DFT results

1. BaCdSbBr (C2/m): hybrid DFT (HSE06) calculated bandgap 0.71 eV
2. NbCo3, (0001) film, about 14 Å thick: hybrid DFT (HSE06) calculated bandgap 0.00 eV
3. BP (Fmm2): r2SCAN-L calculated bandgap 0.36 eV; vs experiment: BP (F-43m): band gap 2.1 eV
4. SrAs₃ (strontium triarsenide) (C2/m): WC calculated bandgap 0.00 eV
5. NbNi₂, slab cut parallel to the (001) plane, around 11 Å in thickness, indices relative to the ordered structure's axes, outermost Nb exchanged for W: hybrid DFT (HSE06) calculated bandgap 0.00 eV
6. Ru₃Rh₅ (Pmm2): DFT-PBEsol calculated bandgap 0.00 eV
7. V3PtRh4 (Amm2): DFT (r2SCAN) calculated bandgap 0.00 eV
8. PtTeSe₄ (C2/m): DFT (LDA) calculated bandgap 0.00 eV
9. (110) Sr₂Sn₃O₈ surface (C2/m), t_film = 16.7 Å: HISS calculated bandgap 4.45 eV
10. RhSn (P63/mmc): hybrid DFT (HSE06) calculated bandgap 0.00 eV
11. PbCd2Se3 (C2/c), (010) surface, 6.2 Å film: DFT (r2SCAN) calculated bandgap 0.70 eV
12. (010) BaIn₂Ga surface (Amm2), t_film = 12.6 Å: hybrid DFT (HSE06) calculated bandgap 0.00 eV
13. ordered K₁.₂₅Li₀.₇₅O (P4̄3m): hybrid DFT (HSE06) calculated bandgap 3.46 eV
14. PdCo₃SiGe₃ (Cm): HSE12s calculated bandgap 0.00 eV
15. CuSe₂ (copper diselenide), slab cut parallel to the (101̄0) plane, about 10 Å thick, with sulfur in place of the outermost selenium: N12 calculated bandgap 0.00 eV
16. RbMgMnCl₆ (C2): HSEsol calculated bandgap 1.95 eV
17. Rh3Ni7 (C2/m): DFT (r2SCAN) calculated bandgap 0.00 eV
18. W₃CrB₄ (Imm2): hybrid DFT (HSE06) calculated bandgap 0.00 eV
19. (101) Ti₄CoGe₃ surface (I4/mcm), t_film = 11.0 Å: HISS calculated bandgap 0.00 eV
20. (101) FeNi₅ surface (P4/mmm), t_film = 11.9 Å: hybrid DFT (HSE06) calculated bandgap 0.00 eV
21. CaScZnGa, (110) film, about 7 Å thick: DFT (LDA) calculated bandgap 0.00 eV
22. FeAu4Zn3 (P4/mmm): DFT-PBEsol calculated bandgap 0.00 eV
23. (001) PtSbAs surface (P2₁/c), t_film = 12.5 Å: TM calculated bandgap 0.00 eV
24. InSb₂Se (R3m), 2D form, 1 monolayer: HSEsol calculated bandgap 0.00 eV
25. (100) AlBP₂ surface (Pmn2₁), t_film = 8.6 Å: DFT (r2SCAN) calculated bandgap 1.65 eV
26. Bi₄TeSe₃S₂ (Cm): HSE06+D3 calculated bandgap 0.81 eV
27. Fr₃FeF₆ (Fm3̄m): DFT-PBEsol calculated bandgap 1.40 eV
28. (100) MgHg₂Zn₂Te₅ surface (I4̄m2), t_film = 6.7 Å: DFT (r2SCAN) calculated bandgap 1.18 eV
29. PdSn (Pnma), (110) surface, 5.0 Å film: hybrid DFT (HSE06) calculated bandgap 0.00 eV; vs experiment: bulk PdSn (B31, Pnma): band gap 0 eV (a metal, no gap)
30. (100) LuCo₂Ge₂ surface (I4/mmm), t_film = 7.7 Å: HISS calculated bandgap 0.00 eV
31. (100) HfMoGe surface (Pnma), t_film = 7.0 Å: HSE12s calculated bandgap 0.00 eV
32. ScBiS2 (C2/c), (010) surface, 9.1 Å film: BEEF-vdW calculated bandgap 0.00 eV